Calculated properties

formula, symmetry, functional, volume per atom [Å³ per atom], experiment
cubic Li₃Pb, "Fm3̄m, #225", r2SCAN+rVV10, 18.3, volume = 18.69 Å³/atom (diffraction)
monoclinic Hg₁₁Cd₁₂FeO₂₄, "C2/m, #12", r2SCANh, 15.4, -
monoclinic CaAsI, "P2₁/m, #11", r2SCAN, 30.2, -
monoclinic Ca₂Pd₉Ge₃, "C2/c, #15", r2SCAN, 16.6, -
rhombohedral HfNbC₂, "R3̄m, #166", r2SCAN, 11.8, -
orthorhombic RbErHgTe₃, "Cmcm, #63", HSE06+D3, 32.4, -
orthorhombic NiBe₂, "Fddd, #70", r2SCAN, 8.5, -
ZrIrSi, Pnma, r2SCAN, 16.0, -
murdochite-type Mg₆MnO₈, -, r2SCAN, 9.8, -
orthorhombic Y₃Cu₄Si₄, "Immm, #71", r2SCAN, 16.7, -
cubic ZrO₂, -, r2SCAN, 11.0, volume = 11.34 Å³/atom (diffraction)
hexagonal ordered Ta₀.₂₅Nb₀.₇₅Te₂, "P6̄m2, #187", r2SCAN+rVV10, 27.5, -
monoclinic Pr₂NiRu, "P2₁/m, #11", r2SCAN, 23.1, -
rhombohedral Hf₄BN₂, "R3̄m, #166", r2SCAN, 14.0, -
orthorhombic Pt₂S₃, "Pmmn, #59", r2SCAN+rVV10, 21.5, -
MoN, P63/mmc, r2SCAN, 10.0, MoN (P63mc): volume = 10.01 Å³/atom (diffraction)
orthorhombic FeV₂Se₅, "Cmcm, #63", rev-vdW-DF2, 19.7, -
V₅SiB₂ T2 phase, -, r2SCAN, 11.1, volume = 11.38 Å³/atom (diffraction)
Y2Ni16Zn, R3m, r2SCAN, 12.3, -
triclinic Lu₁₇Al₆WO₃₆, "P1, #1", r2SCAN, 12.3, -
tetragonal B₂CS, "I4̄2d, #122", r2SCAN, 8.8, -
tetragonal SrLa₂Fe₆Si₆, "I4/mmm, #139", r2SCAN, 17.3, -
rhombohedral Tl₂S₃, "R3̄m, #166", r2SCAN+rVV10, 23.2, -
NdMn4Si2, Cmmm, r2SCAN, 17.3, -
tetragonal Zr₃Ge₂, "P4/mbm, #127", r2SCAN+rVV10, 19.3, -
hexagonal WOs₃, "P6₃/mmc, #194", r2SCAN, 14.4, -
Ca2Pt2Ag, Immm, r2SCAN, 21.6, -
monoclinic Pt₅Ag₆, "C2/m, #12", r2SCAN, 16.2, -
orthorhombic Ba₃Ag₄Bi₄, "Immm, #71", r2SCAN+rVV10, 29.7, -
triclinic Be₇HgSi₈As₄P₁₂, "P1, #1", HSE06, 17.7, -
hexagonal Nb₄SnC₃, "P6₃/mmc, #194", PBEsol, 13.2, -
Ti2Ge3Si, Pmma, r2SCAN, 15.6, -